Crystal & Symmetry & System & Method & Remark & top zone-centre optical mode [cm-1] & experiment \\
\hline
CrB-type SiZr & - & - & HISS & without LO-TO splitting & 414 & - \\
GaGeRh2 & Fm-3m & - & DFT-PBEsol & without LO-TO splitting & 193 & - \\
B2Fe & Pmmn & cell parameters taken from RuB2 & PET-OMat-S (machine-learned potential) & without LO-TO splitting & 722 & - \\
AuBa2Cd3Ge4 & C222 & - & DFT (r2SCAN) & without LO-TO splitting & 208 & - \\
ordered In0.75Ga0.25P0.75As0.25 & Pm & - & hybrid DFT (HSE06) & without LO-TO splitting & 351 & - \\
lonsdaleite Ge & - & sheared by +3% between the [0001] and [11-20] axes & GFN1-xTB (tight binding) & without LO-TO splitting & 233 & unstrained Ge (4-layer polytype, P63/mmc): highest zone-centre phonon 299 cm⁻¹ (powder, Raman) \\
Al6NP5 & Pmm2 & - & PET-OMat-S (machine-learned potential) & without LO-TO splitting & 623 & - \\
Zn3PdAg & C2/c & - & DFT-PBEsol & without LO-TO splitting & 213 & - \\
Pb5SnTe6 & C2/m & +2.25% biaxial strain in (100), no Poisson relaxation & DFT-PBEsol & without LO-TO splitting & 100 & - \\
AsN6Sb & R3 & - & BLYP+D3(BJ)+SOC & without LO-TO splitting & 826 & - \\
Hg2MgS6Zn3 & P3m1 & at 1 GPa & PET-MAD-S 1.6 (machine-learned potential) & without LO-TO splitting & 396 & - \\
CaFr2H4 & I4/mmm & - & DFT (r2SCAN) & without LO-TO splitting & 995 & - \\
As2B3InSb2 & P-4m2 & cell parameters taken from InB3P2Sb2 & PET-MAD-S 1.6 (machine-learned potential) & without LO-TO splitting & 679 & - \\
GaInO3 II & - & sheared by +1.5% between the [0001] and [11-20] axes & DFT-PBEsol & without LO-TO splitting & 650 & - \\
Hf3Se2 & I4/mmm & - & HSE06+D3(BJ) & without LO-TO splitting & 216 & - \\
BeMg2O3 & Cc & - & DFT (r2SCAN) & without LO-TO splitting & 703 & - \\
MoN & P63/mmc & ε_[0001] = +1%, uniaxial & DFT (LDA) & without LO-TO splitting & 620 & - \\
ordered Hg0.25Zn0.75Se & P-43m & - & optB86b-vdW & without LO-TO splitting & 205 & - \\
Ag5BiF8 & C2/m & cell parameters taken from Ag5InF8 & DFT (r2SCAN) & without LO-TO splitting & 409 & - \\
Cu2PbSe2Te & Imm2 & - & DFT-PBEsol & without LO-TO splitting & 209 & - \\
Bi2O7Si2 & C2/m & - & r2SCAN+D3(BJ)-ATM & without LO-TO splitting & 1051 & - \\
Heusler Ru2SiTi & - & - & DFT-PBEsol & without LO-TO splitting & 301 & - \\
AlAsGaN & R3m & cell parameters taken from GaAlNP & DFT-PBEsol & without LO-TO splitting & 705 & - \\
LiYAuIn & F-43m & - & vdW-DF & without LO-TO splitting & 267 & - \\